Calculated properties

crystal & space group & functional & result & observed \\
\hline
cubic RuSe2 & - & SCAN & volume 17.6 Å^3/atom & volume 17.41 Å³/atom (diffraction) \\
rock salt TaC & Fm-3m & vdW-DF-cx & mean density of states in a window of roughly ±0.2 eV centred on EF 0.314 states/eV per atom; mean Fermi velocity ⟨vF⟩ 9.628 10⁵ m/s & - \\